Calculated properties

| crystal | space group | system | theory | remark | result | experiment |
|---|---|---|---|---|---|---|
| TiN/(AlN)_7/GaN (ε = +0%, In in channel layer no. 6) | - | - | Our DFT code (LDA) | planes in order from the GaN | n_s 9.08 10¹²/cm²; average barrier height 2.06 eV; lowest buckling distance among the nitride planes 0.55 angstrom; depth of the 2DEG in the channel 11.9 angstrom; sub-band splitting 0.759 eV | - |
| ZrO2: monoclinic ZrO2 with 2 Cl and 1 F added, and 2 O removed, in charge state +1, structure a2a644 | - | - | Our DFT code (PBEsol) | - | energy change from the start -0.24 eV | - |
| GaSb:Zn,O ([Zn] = 10^16.5 cm⁻³, [O] = 10^15 cm⁻³) grown at 700 °C with anion share 0.05 | - | - | VASP (PBEsol) | - | base-10 logarithm of the hole concentration per cm³ 19.73; decimal logarithm of the compensation charge density in cm⁻³ 15.83; decimal logarithm of the solubility in atoms per cubic centimetre 11.73; solute supersaturation Δμ 0.411 eV | - |
| L10 FePd | - | - | r2SCAN | - | ΔH_f -0.12 eV per atom | - |
| DyNiB12 | No. 216 | - | r2SCAN | - | ΔH_f -0.12 eV per atom | - |
| HgPbP14 | Pnma | - | HSE06 | - | computed electronic band gap 2.03 eV | - |
| Sr2PdO3 | No. 71 | - | r2SCAN+rVV10 | - | volume 14.9 A^3/atom | volume 15.05 Å³/atom (diffraction) |
| LiBaYTe3 | No. 63 | - | r2SCAN+rVV10 | - | net magnetic moment μ 0.00 μ_B/atom | - |
| CeAsH | No. 194 | - | r2SCAN+rVV10 | - | ΔH_f -1.11 eV per atom | - |
| chalcopyrite-type ZnSiP2(110) surface | - | - | HSE06, with the vacuum from r2SCAN+rVV10 | - | E_vac − E_VBM (HSE06) 5.90 eV; electron affinity χ of the lowest-energy surface calculated with HSE06 3.90 eV | - |
| Zn-doped InP (10^17.05 cm⁻³) grown at 800 °C with an anion share of 0.7 | - | - | VASP (PBEsol with hybrid band edges) | - | base-10 logarithm of the hole concentration per cm³ 17.03; decimal logarithm of the solubility in atoms per cubic centimetre 18.42; solute supersaturation Δμ -0.543 eV | - |
| Mg2NiSi(11-20) surface | No. 194 | - | PET-MAD, on structures that it relaxed and DFT didn't | on (11−20), with the saddle 0.23 eV below the gas | H2 dissociation barrier starting from the gas-phase molecule, with energies and relaxed structures from a machine-learned interatomic potential 0.00 eV | - |
| Si: the Si(001) surface with 2 Cl and 2 Ge added, structure 9b01ab | - | - | Our DFT code (PBEsol) | - | energy change from the start -1.43 eV | - |
| Be-doped GaSb (10^18.85 cm⁻³) grown at 450 °C with an anion share of 0.5 | - | - | Our DFT code (r2SCAN) | - | base-10 logarithm of the hole concentration per cm³ 18.85; solute supersaturation Δμ -0.420 eV | - |
| KCoO2 | No. 129 | - | r2SCAN+rVV10 | - | ΔH_f -1.50 eV per atom | - |
| AgTaO3 | R-3c | (10-14) surface | r2SCAN+rVV10 | - | surface energy σ 1.28 J m-2 | - |
| L12 TiIr3 | Pm-3m | (111) surface | learned potential, on a structure that it relaxed and DFT didn't | - | ΔE_ads of N* (MLFF energy, MLFF-optimised geometry) -0.72 eV; ΔE_ads of O* (MLFF energy, MLFF-optimised geometry) -0.34 eV; MLIP adsorption energy difference (N minus O) at MLIP-optimized geometries -0.38 eV | - |
| SrMnF6 | R-3m | - | r2SCAN | - | ΔH_f -3.33 eV per atom | - |
| Pd5Ga3 | No. 55 | - | r2SCAN | - | density 10.57 g/cm³; energy above the convex hull of competing phases 13 meV/atom; cohesive energy 4.26 eV per atom; Fermi-level density of states 0.39 per eV per atom | - |
| CdTe:P,In ([P] = 10^17.5 cm⁻³, [In] = 10^16.3 cm⁻³) grown at 480 °C with anion share 0.3 | - | - | VASP (PBEsol with hybrid band edges) | - | base-10 logarithm of the hole concentration per cm³ 17.05; decimal logarithm of the solubility in atoms per cubic centimetre 16.75; solute supersaturation Δμ 0.211 eV | - |
| BaRh(10-10) surface | No. 194 | - | r2SCAN | - | surface energy σ 0.59 J m-2 | - |
| Mn2TeI2 | P-3m1 | - | r2SCAN+rVV10 | - | largest atomic magnetic moment 4.17 μB; saturation magnetization 0.00 T; energy of the lowest non-ferromagnetic order relative to the ferromagnetic state -84.2 meV per magnetic atom | - |
| Pt3O4(211) surface | No. 223 | - | r2SCAN+rVV10 | - | surface energy σ 1.88 J m-2 | - |
| Li2PdCl6 | No. 162 | - | vdW-DF-cx | - | computed electronic band gap 1.57 eV | - |
| NaInGe2O6 | C2/c | - | r2SCAN | - | computed smallest valence-to-conduction band separation at the same k-point 3.46 eV | - |
| B-type CoSi2/Si (2/3 B in plane 1, doping 2.5 × 10²⁰ cm⁻³) | - | - | PBE | - | ideal work of separation 1.97 J m-2 | - |
| ScPtB4 | Cmmm | - | r2SCAN | - | net magnetic moment μ 0.00 μ_B/atom | - |
| Na-doped CuBr (10^16 cm⁻³) grown at 190 °C with an anion share of 0.74 | - | - | VASP (PBEsol with hybrid band edges) | - | base-10 logarithm of the hole concentration per cm³ 15.19; acceptor ionisation energy 0.238 eV; decimal logarithm of the compensation charge density in cm⁻³ 19.2; decimal logarithm of the solubility in atoms per cubic centimetre 17.75; solute supersaturation Δμ -0.161 eV | - |
| Ga2O3 | No. 164 | - | r2SCAN+rVV10 | - | net magnetic moment μ 0.00 μ_B/atom | - |
| PtPb2(110) surface | No. 225 | - | PET-MAD (on structures that it relaxed, not DFT) | - | H2S dissociation barrier starting from the gas-phase molecule, with energies and relaxed structures from a machine-learned interatomic potential 0.00 eV; activation energy for H2S* dissociation (ML potential energies and geometries) 0.43 eV | - |
| LaPtGe | No. 59 | - | r2SCAN | - | density 10.32 g/cm³; energy above the convex hull of competing phases 23 meV/atom; cohesive energy 5.68 eV per atom; Fermi-level density of states 0.42 per eV per atom | - |
| Σ5(310) grain boundary in aluminum with co-segregated boron and magnesium | - | - | VASP (PBEsol) | - | interfacial energy of the grain boundary 0.068 J m-2; ideal work of separation 1.85 J m-2; solute segregation energy ΔE_seg -0.397 eV per solute | - |